Computed values

Task: estimate the DFT (PBEsol) result for SnGe2O6 (space group C2) (+2% biaxial strain in the (010) plane, other dimensions held) (remark: doubtful).
Answer: hole mass (harmonic mean over directions) 6.169 m_e

Task: estimate the HSE06@PBE result for H3TeCCl3 (space group P21/c, monoclinic) (ε_[010] = +2%, uniaxial).
Answer: calculated band gap 3.95 eV

Q: What does rev-vdW-DF2 give for α-selenium monobromide ((010) biaxial strain, ε = +0.8%) (remark: doubtful)?
A: The hole mass (harmonic mean over directions) is 1.476 m_e.

Q: What does PBE+D3(BJ) give for VSnS3Se (space group P21/m, monoclinic) (ε_[001] = -1.5%, uniaxial)?
A: The density of states within about 0.4 eV of the Fermi level is 0.566 states/eV per atom, the spin polarisation near the Fermi level is 46.06 %, the largest spin moment on one atom is 0.837 μB, the energy relative to the unstrained cell is 0.379 meV/atom and the uniaxial stress, positive in tension is -0.471 GPa.

Experimentally, AlP (F-43m) has a band gap of 2.42 eV (cubic).
Q: What does DFT (r2SCAN) give for zinc-blende aluminum phosphide (space group F-43m, cubic)?
A: The calculated band gap is 1.93 eV.

Q: What does MACE-MPA-0 (machine-learned potential) give for SrCaSb4O12 (space group P-31m, trigonal)?
A: The elastic constant C44 is 38.07 GPa.

Q: What does DFT (PBE) give for HfSnS3O (space group Cm)?
A: The mean electron effective mass is 0.40 m_e.

As measured, Hf (P63/mmc) has a volume of 22.35 Å³/atom (diffraction).
Q: What does DFT (LDA) give for hcp hafnium (space group P63/mmc, hexagonal)?
A: The volume is 20.9 Å³/atom.

Q: What does PET-MAD-S 1.6 (machine-learned potential) give for In2Ga3AlP6 (space group Cm) (+1.6% biaxial strain in the (100) plane)?
A: The energy relative to the unstrained cell is 5.393 meV/atom and the mean in-plane stress, positive in tension is 2.384 GPa.

Task: estimate the DFT (PBEsol) result for a nanosheet of ordered NbS1.5Se0.5.
Answer: mean distance to the nearest neighbour 2.477 Å, height between the outermost atoms 3.278 Å, lattice constant a 3.332 Å, lattice constant b 5.772 Å and mean distance from the Nb site to its 6 nearest neighbours 2.492 Å

Task: estimate the DFT (PBE) result for a sheet of WTe2.
Answer: mean in-plane Young's modulus of the sheet 87.36 N/m

Task: estimate the PET-MAD-S 1.6 (machine-learned potential) result for K2CaNI (space group P4/mmm, tetragonal).
Answer: formation energy -0.74 eV/atom